Calculated properties

DFT-HSE06 run on thallium calcium thorium telluride (Tl₂CaThTe₄) (space group I-42m) finished: calculated direct gap Eg^dir = 1.10 eV
DFT-r2SCAN run on Ga2CrReO8 (space group Cmmm) finished: calculated direct gap Eg^dir = 0.10 eV
DFT-HSE06 run on thallium platinum fluoride (Tl₂PtF₆) (space group P-3m1) finished: calculated direct gap Eg^dir = 3.99 eV
DFT-HSE06 run on ZrNbO4F (space group P2221) finished: calculated direct gap Eg^dir = 4.74 eV
DFT-PBE run on Ba(OH)₂·H₂O (space group Pmc2₁) finished: calculated direct gap Eg^dir = 4.35 eV
DFT-HSE06 run on sodium manganese scandium oxide (NaMn₂ScO₆) (space group Pmc2₁) finished: calculated direct gap Eg^dir = 2.54 eV
DFT-HSE06 run on LaB₃O₆ (space group C2) finished: calculated direct gap Eg^dir = 6.66 eV
DFT-r2SCAN run on manganese rhenium oxide (Mn₃ReO₆) (space group Pc) finished: calculated direct gap Eg^dir = 0.28 eV
DFT-r2SCAN run on potassium palladium oxide (K₂Pd₃O₆) (space group P-1) finished: calculated direct gap Eg^dir = 0.27 eV
r²SCAN+U run on K2MgCrF6 (space group P42/mmc) finished: calculated direct gap Eg^dir = 1.10 eV
DFT-HSE06 run on ruthenium phosphide (RuP₄) (space group C2/c) finished: calculated direct gap Eg^dir = 2.02 eV [observed: RuP4 (r, CdP4 type, P21/c): band gap 0.38 eV (powder, 300 to 500 K, thermal gap, twice the resistivity activation energy, resistivity vs temperature)]
r²SCANh run on rubidium potassium niobium oxide (RbKNb₂O₆) (space group Imm2), spin polarization neglected finished: calculated direct gap Eg^dir = 3.71 eV, crystal density = 5.09 g/cm^3
DFT-HSE06 run on KPrSiSe4 (space group P21) (remark: 4f levels left out) finished: calculated direct gap Eg^dir = 3.11 eV
DFT-HSE06 run on Cs6AuSbTe (space group Imm2) finished: calculated direct gap Eg^dir = 1.01 eV
DFT-HSE06 run on MgSc₂SiO₆ (space group R3) finished: calculated direct gap Eg^dir = 6.60 eV
PBE0 run on BaWO₃(TeO₃) (space group R3) finished: calculated direct gap Eg^dir = 5.30 eV, crystal density = 6.02 g/cm^3, signed distance to the hull of all other phases (positive above) = 175 meV atom⁻¹
HSE06+D3 run on Tl2CuNiFeS4 (space group P4222) finished: calculated direct gap Eg^dir = 1.48 eV, crystal density = 5.99 g/cm^3
DFT-HSE06 run on SiC (space group Pbca) finished: calculated direct gap Eg^dir = 3.93 eV [observed: SiC (cubic, F-43m): smallest direct gap 6.0 eV (300 K)]
DFT-HSE06 run on potassium iron oxide (KFeO) (space group I4/mmm) finished: calculated direct gap Eg^dir = 1.02 eV
DFT-HSE06 run on VIBr (space group Pnma) finished: calculated direct gap Eg^dir = 3.43 eV
r²SCANh run on potassium copper selenide (KCuSe) (space group P6₃/mmc) finished: calculated direct gap Eg^dir = 1.26 eV, crystal density = 4.18 g/cm^3, signed distance to the hull of all other phases (positive above) = -12 meV atom⁻¹
DFT-HSE06 run on BiSeBr (space group Pnma) finished: calculated direct gap Eg^dir = 2.36 eV [observed: BiSeBr (Pnma): smallest direct gap 1.54 eV (film, room-temperature photoluminescence peak)]
DFT-HSE06 run on platinum selenide (PtSe) (space group P4₂/mmc) finished: calculated direct gap Eg^dir = 1.28 eV
DFT-PBE run on Ruddlesden-Popper Sr₂TiO₄ (space group I4/mmm) finished: calculated direct gap Eg^dir = 2.16 eV